## CaFeVO4 (Pnma)
r2SCAN+U results
calculated energy gap: 1.32 eV

## AgAuBr4 (C2/c)
hybrid DFT (HSE06) results
calculated energy gap: 1.12 eV

## TlGaF4 (P4/mbm)
hybrid DFT (HSE06) results
calculated energy gap: 5.43 eV

## RbAgHgTe2 (I-4m2)
hybrid DFT (HSE06) results
calculated energy gap: 0.95 eV

## K4NiO4 (I-4)
DFT (r2SCAN) results
calculated energy gap: 0.37 eV

## FrTlY2Te4 (P2/m)
hybrid DFT (HSE06) results
calculated energy gap: 2.04 eV

## WMoO6 (Pc)
GW (G0W0 from r2SCAN) results
calculated energy gap: 3.43 eV

## LiTaO2 (P6_3/mmc)
DFT (PBE) results
calculated energy gap: 1.88 eV

## Ba3Lu2Hf3O12 (R3)
hybrid DFT (HSE06) results
calculated energy gap: 5.82 eV

## NiFe2NbO6 (R3)
DFT (r2SCAN) results
calculated energy gap: 0.10 eV

## K2ThF6 (P-62m)
DD-r2SCANH with spin-orbit coupling results
calculated energy gap: 12.11 eV

## Os2NbIn (Fm-3m)
hybrid DFT (HSE06) results
calculated energy gap: 0.00 eV

## LiVN2 (P4/nmm)
hybrid DFT (HSE06) results
calculated energy gap: 0.80 eV

## strontiofluorite (SrF2)
hybrid DFT (HSE06) results
calculated energy gap: 9.02 eV

## rock-salt CaS (Fm-3m)
DFT (PBE) results
calculated energy gap: 2.38 eV
expt.: band gap = 4.4 eV

## As2SO6 (P2_12_12)
hybrid DFT (HSE06) results
calculated energy gap: 5.79 eV

## Na3Li2AlSi2O8 (Cmce)
hybrid DFT (HSE06) results
calculated energy gap: 5.97 eV

## Li2Hf2As3 (R-3m)
DFT (r2SCAN) results
calculated energy gap: 0.00 eV

## RhTeI (C2/m)
r2SCAN+D3 results
calculated energy gap: 0.66 eV

## Zn4MnN4F (I-4)
hybrid DFT (HSE06) results
calculated energy gap: 1.91 eV

## LuCd2TaO6 (R3)
r2SCANh results
calculated energy gap: 3.78 eV

## NaCl-type ErAs
DFT (r2SCAN) results
remark: 4f levels left out
calculated energy gap: 0.00 eV

## NaLuO2 (I41/amd)
hybrid DFT (HSE06) results
calculated energy gap: 5.62 eV

## YRh(BO3)2 (R-3)
r2SCAN+rVV10 results
calculated energy gap: 2.25 eV

## Sc2O3 (R-3c)
DFT (PBE) results
calculated energy gap: 4.18 eV
expt.: Sc2O3 (bixbyite, Ia-3): band gap = 6.3 eV

## MgZr(BO3)2 (R-3)
hybrid DFT (HSE06) results
calculated energy gap: 6.13 eV

## NiPd (P4/nmm)
DFT (PBEsol) results
calculated energy gap: 0.00 eV

## BaZnAs2 (Imm2)
hybrid DFT (HSE06) results
calculated energy gap: 0.36 eV

## CsSbO2 (C2/c)
G0W0 with spin-orbit coupling results
calculated energy gap: 4.34 eV

## alpha-BiB3O6 (C2)
hybrid DFT (HSE06) results
calculated energy gap: 5.23 eV
expt.: band gap = 4.55 eV (single crystal)

## ScTiNi2Sn (P4/mbm)
DFT (r2SCAN) results
calculated energy gap: 0.00 eV

## Mn3Pd3P2 (P-62m)
DFT (r2SCAN) results
calculated energy gap: 0.00 eV